First-principles data

TlAlS2 [I-4m2]
functional: HSE06
average volume per atom: 23.2 Å^3/atom

orthorhombic TiNb$_2$Pt [Ama2]
functional: optB88-vdW
average volume per atom: 16.9 Å^3/atom

orthorhombic Ru$_2$PtNi [Cmmm], biaxially strained by +2.4% in the (100) plane
functional: r²SCAN
electron-phonon mass enhancement parameter λ: 0.753
electron mean free path at room temperature: 2.839 nm

tetragonal ordered Ta$_{0.5}$Nb$_{2.5}$Fe [I4/mmm]
functional: HSE06
density of states within about 0.2 eV of the Fermi energy: 0.768 states/eV per atom
spin polarization near the Fermi level: 6.19 %
C11: 152.9 GPa
C12: 182.2 GPa
C13: 146.0 GPa
C33: 177.0 GPa

orthorhombic TaNb$_2$WP$_4$ [Pmm2]
functional: PBEsol
θ$_D$ from elastic constants: 496.1 K

trigonal TiVTaS$_6$ [P3m1]
functional: rVV10
density of states within about 0.2 eV of the Fermi energy: 0.442 states/eV per atom
spin polarization near the Fermi level: 27.68 %
largest single-site spin moment (m$_{max}$): 1.024 Bohr magnetons

trigonal Zr$_4$Sn$_2$CN [P$\bar{3}$m1]
functional: PET-OMat-S (machine-learned potential)
isotropic shear modulus μ (Hill approximation): 70.65 GPa
modulus of elasticity (Hill average): 179.3 GPa
C11: 208.3 GPa
C12: 88.95 GPa
C13: 83.72 GPa
C33: 234.4 GPa

rhombohedral Sr$_2$BN$_2$I [R$\bar{3}$m]
functional: M05
calculated minimum direct band gap: 5.341 eV

tetragonal GdFe$_2$Si$_2$ [I4/mmm]
functional: PBEsol
average volume per atom: 14.6 Å^3/atom

orthorhombic Al$_2$Sn$_2$Se$_3$S [Fmm2]
functional: PBEsol
average volume per atom: 24.8 Å^3/atom

tetragonal Y$_4$Ru$_3$Pd [P4/mmm]
functional: PBEsol
remark: without LO-TO splitting
highest optical phonon frequency at Γ: 226 cm⁻¹

hexagonal Sc$_3$Zr [P$\bar{6}$m2]
functional: r²SCAN
formation energy: 0.00 eV atom⁻¹

monoclinic Ca$_3$CoC$_4$ [C2/m], biaxially strained by +1% in the (100) plane
functional: PBEsol+DMFT
long-time d-shell moment in the paramagnet (maximum over sites): 0.432 Bohr magnetons
largest instantaneous d-electron local moment: 1.377 Bohr magnetons
ratio of the quasiparticle effective mass to the band mass: 1.788

tetragonal Fr$_2$AuCl$_5$ [P4/mmm], cell parameters taken from Fr$_2$CuCl$_5$
functional: v2-sregTM
density of states within about 0.2 eV of the Fermi energy: 0.460 states/eV per atom

tetragonal HfNbCu$_2$Si$_4$ [P4mm]
functional: r2SCAN+SOC
formation energy: -0.46 eV atom⁻¹

Fe3Ge [Pm-3m], +1.6% biaxial strain in the (001) plane
functional: PBEsol
density of states within about 0.2 eV of the Fermi energy: 0.775 states/eV per atom
⟨v$_F$⟩: 2.382 10⁵ m/s
spin polarization near the Fermi level: -63.86 %
largest single-site spin moment (m$_{max}$): 2.250 Bohr magnetons
strain-induced change in total energy: 2.454 meV per atom
mean in-plane stress σ$_∥$ (positive = tensile): 2.010 GPa
experiment: unstrained Fe3Ge (Pm-3m): ordered moment = 2.2 μB (for Fe, by magnetisation measurements)